MgSnS₃ [P1] was studied in PBEsol (remark: doubtful: it relaxed to a cell whose proportions differ from the given one's by over 8%), where its directionally averaged hole effective mass (harmonic mean) equals 0.892 m_e. Ge₂Si₃ [C2/m] (-1.2% isotropic strain within the (001) plane) was studied in PBEsol, where its volume per atom equals 20.8 Å³/atom. Within r2SCAN, Na2ZnBr4 [Pnma] (-0.75% biaxial strain in the (001) plane) is found to have a calculated energy band gap of 4.49 eV. Within PBEsol, CoPtAl₂ [P2/m] (+1.5% shear, axes [100] and [010]) is found to have a N(E) within ~0.4 eV of E_F of 0.429 states/eV per atom, an energy relative to the unstrained structure of 1.053 meV per atom and a shear stress τ of 1.741 GPa. ZnFe₂Se₄ [Fd3̄m] (non-spin-polarized) was studied in LDA (remark: doubtful), where its N(E) within ~0.4 eV of E_F equals 0.955 states/eV per atom. nickel dichloride (NiCl₂) [P3̄m1] was studied in r2SCAN, where its largest atomic spin magnetic moment equals 1.561 Bohr magnetons. As measured, NiCl2 (R-3m) has an ordered moment of 2.11 μB (for Ni). Within PBEsol, Sn3N4 [I-43d] is found to have a bulk elastic modulus of 76 GPa. Measurements on Sn3N4 (γ, spinel, Fd-3m) find a bulk modulus of 149 GPa (equation of state). Within MACE-MPA-0 (machine-learned potential), SnGe [Fmmm] (+4.5% biaxial strain in the (001) plane, other dimensions held) is found to have an energy relative to the unstrained structure of 33.56 meV per atom and an average in-plane stress (tensile positive) of 4.452 GPa.